First-principles data

antiperovskite InY3C / DFT (r2SCAN) / a-axis lattice constant 4.919 Å [measured: a = 4.902 Å (single crystal, single-crystal diffraction)]
TiNiGe (space group Pnma), neutral H interstitial, 24-atom cell / DFT-LDA (remark: doubtful) / cell spin magnetic moment 0.002 Bohr magnetons / largest local magnetic moment (spin contribution) 0.000 Bohr magnetons
Li2RuSb2 (space group Cmcm) / PET-OMAD-S (machine-learned potential) / G_VRH 11.94 GPa / modulus of elasticity (Hill average) 32.86 GPa
rocksalt SnP (space group Fm-3m), Zn-for-Sn substitution, substitution level 1/16 / DFT (PBEsol) / a-axis lattice constant 5.483 Å / average nearest-neighbor distance at the 6-coordinate dopant site 2.665 Å / relative change in volume per atom -1.780 %
Al3Ag2Ni (space group P4/mmm) / DFT (PBE) / volume 15.1 A^3/atom
ordered Hf0.25Zr0.75O2 (space group P-42m), Ti-for-Zr substitution (site 1 of 2), substitution level 1/6 / DFT (PBE) / a-axis lattice constant 5.101 Å / c lattice constant 5.154 Å / average nearest-neighbor distance at the 4-coordinate dopant site 1.885 Å / relative change in volume per atom -2.413 %
Sn3Ba (space group P63/mmc), neutral missing Ba atom, 24-atom supercell / LAK / N(E) within ~0.4 eV of EF 0.447 states/eV per atom
SnGeSb4Se4Te4 (space group Cm) / rVV10 / volume 30.7 A^3/atom
TiSrO3 (space group R3m) / MACE-MPA-0 (machine-learned potential) / volume 12.4 A^3/atom [measured: TiSrO3 (Pm-3m): volume = 11.91 Å³/atom (diffraction)]
NbTiO4(100) slab (space group Cmmm), 13.2 Å thick film / DFT (PBEsol) / surface formation energy 0.73 J/m²
tetragonal LaOBiS2 / PET-OMat-S+D3(BJ) (machine-learned potential) / volume 22.4 A^3/atom
ordered WGe0.5Si1.5 (space group Cmmm), neutral interstitial H atom, vs. pure elements, 24 atoms/cell / DFT (PBEsol) / formation energy 1.23 eV
α-quartz GeO2 (space group P3221) / DFT (PBEsol) / volume 13.6 A^3/atom [measured: volume = 13.53 Å³/atom (diffraction)]
HfSnSe4 (space group P-3m1), neutral Hf vacancy, 24-atom cell / PBE+D3(BJ) / avg. 1NN radial relaxation around the defect (+ outward, − inward) -0.059 Å / displacement d_max of the most displaced host atom 0.090 Å
MgZnIn4O8 (space group F-43m) / DFT (r2SCAN) / K0 152 GPa
ZnSiN2 (space group R3m) / r2SCAN+rVV10 / volume 10.4 A^3/atom
BiSb3Se2Te4 (space group Pm) / MACE-MPA-0+D3(BJ) (machine-learned potential) / formation energy from the elements -0.24 eV/atom
InScY2N4 (space group R3m) / DFT (PBEsol) / computed largest energy gap near the Fermi level 0.771 eV / computed E_gap (HOMO-LUMO) 0.771 eV
Zn2NbZr(010) slab (space group Amm2), 7.9 Å thick film / optB88-vdW / computed band gap Eg 0.00 eV
Ni (space group Fm-3m) / DFT (PBE) / N(E) within ~0.2 eV of EF 1.609 states/eV per atom / Fermi velocity averaged over the Fermi surface 2.946 10⁵ m/s / spin polarization P close to the Fermi level -79.35 % / largest local magnetic moment (spin contribution) 0.676 Bohr magnetons [measured: ordered moment = 0.6 μB (for Ni, reduced to saturation at 0 K)]
Ge9Si5 (space group Cm), neutral Ge-on-Si antisite (site 2 of 5), 42-atom cell, Ge-rich / PW91 (remark: doubtful: it includes the strain energy of another functional's geometry) / formation energy 0.19 eV
Ga3AsN2(110) slab (space group Cmc21), 10.3 Å thick film / DFT (r2SCAN) / computed lowest direct bandgap 1.757 eV
Ge2Bi3SbTe8 (space group Pm) / HSE06@PBE / computed band gap Eg 0.75 eV
matlockite-type SrFBr(100) slab, 10.5 Å thick film / DFT (PBE) / computed band gap Eg 4.32 eV
B2NP(11-20) slab (space group R3m), 8.7 Å thick film / DFT (PBEsol) / E_vac − E_VBM 4.82 eV
GeSb (space group Fm-3m) / PET-OMat-S (machine-learned potential) / formation energy from the elements 0.15 eV/atom
Al2Ru (space group Fddd), neutral missing Ru atom, Al-rich limit, 24-atom supercell / DFT-LDA (remark: doubtful: it includes the strain energy of another functional's geometry) / formation energy 1.51 eV
BaPd2SbBi(010) slab (space group Pmm2), 12.2 Å thick film / DFT (r2SCAN) (remark: doubtful: it includes the strain energy of another functional's geometry) / surface formation energy 0.65 J/m²
Ti2CTe2 (space group I4/mmm), two-dimensional crystal, N = 2 layers / rVV10 / work function 4.67 eV
Ti3W3Zr2Si8 (space group Pmm2) / DFT (r2SCAN) / N(E) within ~0.4 eV of EF 0.500 states/eV per atom
Sn2AgLi2(001) slab (space group I41/amd), 9.9 Å thick film / DFT (PBEsol) / work function 4.03 eV
ordered Zr0.2Ti0.8N (space group C2/m) / r2SCAN+D3(BJ) / N(E) within ~0.4 eV of EF 0.399 states/eV per atom